Crystal, Space group, Method, Volume [Å³/atom], experiment
orthorhombic BaGa2Te4, C222, r2SCAN+rVV10, 36, -
hexagonal ScNbTe2, P-6m2, r2SCAN+rVV10, 23, -
trigonal CsCuMgTe2, P3m1, r2SCAN+rVV10, 32, -
cubic NiZn3, Fm-3m, r²SCAN, 13, -
orthorhombic Nb2B, Cmcm, B3LYP, 14, -
orthorhombic W2CrB4, Immm, r²SCAN, 9, -
orthorhombic Li2NiCrO4, Cmmm, r2SCAN+U, 8, -
rhombohedral Ba2TiO3(TeO3), R3m, r²SCAN, 15, -
ThCl3, P63/m, r²SCAN, 27, -
rhombohedral Zr3N4, R-3m, r2SCAN+rVV10, 12, Zr3N4 (I-43d): volume 10.94 Å³/atom (diffraction)
cubic Tl2TiF6, Fm-3m, r2SCAN+rVV10, 17, -
orthorhombic MgPdAs, Pnma, r²SCAN, 17, -
cubic MgZr2Re, Fm-3m, GGA-PBE, 19, -
trigonal RbAu3Te2, P-3m1, r²SCAN, 34, -
orthorhombic Ru2VGa, Cmcm, r²SCAN, 13, -
monoclinic Zn3(BO3)2, -, r²SCAN, 11, volume 11.16 Å³/atom (diffraction)
monoclinic LiTi5N6, C2/m, r²SCAN, 9, -
tetragonal Ba4Nb10O25, I-4, r²SCAN, 13, -
monoclinic Y3C4Cl2, C2/m, r2SCAN+rVV10, 18, -
cubic Ho2TcAl, Fm-3m, r²SCAN, 21, -
rhombohedral LaGe3, R-3m, GGA-PBEsol, 21, -
monoclinic OsAsP, P2/m, r²SCAN, 16, -
hexagonal RbZnP, P63/mmc, r2SCANh, 26, -
tetragonal Mg2Rh5ZnB2, P4/mbm, r²SCAN, 13, -
ScPtZnGa, F-43m, r²SCAN, 16, -
orthorhombic LuMnFe2Be2, Cmmm, r²SCAN, 13, -
orthorhombic Rb2NiS2, Immm, r2SCAN+rVV10, 24, -
orthorhombic Lu3Ir, Pnma, r²SCAN, 25, -
tetragonal Dy2Rh2CuBi2, P-4m2, GGA-PBEsol, 21, -
BaPtSe6, R-3, GGA-PBE, 26, -
orthorhombic Cs2BaF4, Cmmm, r²SCAN, 31, -
tetragonal AuAlS2, I-42d, r²SCAN, 21, -